Computed values

LDA (VWN) run on GaBNP (P-6m2), uniaxially strained by +0.8% along [11-20] finished: computed band gap = 0.20 eV
HSE run on Mg2TiGeO6 (R3), on the lattice of Mg2SnGeO6 finished: computed band gap = 4.59 eV
PBE0 run on ZnVAsO6 (Cm) finished: computed band gap = 4.54 eV
PBE0@PBE run on ordered In0.5Al0.5Se (Cm) finished: computed band gap = 2.40 eV
WC run on AuAlTe2 (P3m1) finished: computed band gap = 0.00 eV
DFT-LDA run on tin monosulfide (P-6m2) finished: computed band gap = 0.00 eV [measured: SnS (Pnma): band gap = 1.08 eV (300 K, optical absorption)]
GGA-PBE run on WC-type NbN (P-6m2), -0.8% biaxial strain in the (0001) plane finished: computed band gap = 0.00 eV [measured: unstrained NbN (phase not stated): band gap = 0 eV (a metal, no gap)]
GGA-PBEsol run on ferroelectric lithium tantalate (R3c) finished: computed band gap = 3.70 eV [measured: band gap = 4.8 eV (powder, UV-vis diffuse reflectance)]
PBE0@PBE run on LaAgSTe (P2_1/c), (010) in-plane biaxial strain of +1.6%, no out-of-plane cell relaxation finished: computed band gap = 2.20 eV
GW (G₀W₀@PBE) run on cubic strontium chloride finished: computed band gap = 7.71 eV [measured: band gap = 7.5 eV]
WC run on ideal β-cristobalite germanium dioxide (Fd-3m) finished: computed band gap = 2.66 eV [measured: GeO2 (rutile, P42/mnm): band gap = 4.68 eV (10 K, optical absorption)]
HSE run on magnesium silicon nitride (P-6m2) finished: computed band gap = 1.69 eV [measured: MgSiN2 (Pna21): band gap = 5.6 eV (X-ray emission and absorption)]
GW (G₀W₀@PBE) run on GaY3N4 (P-43m) finished: computed band gap = 1.08 eV
RPBE run on CoNiGeSi (P2_1), (010) in-plane biaxial strain of +3% finished: computed band gap = 0.00 eV
WC run on CoPtB (Fmmm) finished: computed band gap = 0.00 eV
r²SCAN+rVV10 run on zirconium diselenide (I4_1/amd) (remark: doubtful: the gap is so narrow that the bands may be crossed or inverted) finished: computed band gap = 0.13 eV [measured: ZrSe2 (C6 (CdI2 type), P-3m1): optical gap = 1.2 eV (298 K)]
HSE run on silica (Pna2_1), shear strain of +2.25% between the [100] and [010] directions finished: computed band gap = 7.42 eV [measured: unstrained SiO2 (quartz, P3121): band gap = 9.0 eV (approximate)]
HSE03 run on ordered Hf0.5Zr0.5SiO4 (Immm) finished: computed band gap = 2.99 eV
B3LYP run on HgZnSe2 (R3m) finished: computed band gap = 1.14 eV
GGA-PBEsol run on LiLaHfTiO6 (F-43m), external pressure of 2.5 GPa finished: computed band gap = 2.31 eV
GW (G₀W₀@LDA) run on sulfur (P3_221) finished: computed band gap = 4.37 eV [measured: S (orthorhombic, Fddd): band gap = 2.6 eV]
PBE0 run on ordered Si0.5Ge0.5 (P6_3mc), (0001) in-plane biaxial strain of -4.5%, no out-of-plane cell relaxation finished: computed band gap = 1.27 eV [measured: Si0.5Ge0.5 (alloy, amorphous): optical gap = 1.43 eV (film, hydrogenated a-Si,Ge:H, about 50 at.% Ge, magnetron sputtered, Tauc plot)]
GGA-PBE run on Al6Se7 (P2_1/m), (100) in-plane biaxial strain of +2% (remark: doubtful: the gap is so narrow that the bands may be crossed or inverted) finished: computed band gap = 0.05 eV
GGA-PBEsol run on In3Cu5O4 (Pm) finished: computed band gap = 0.00 eV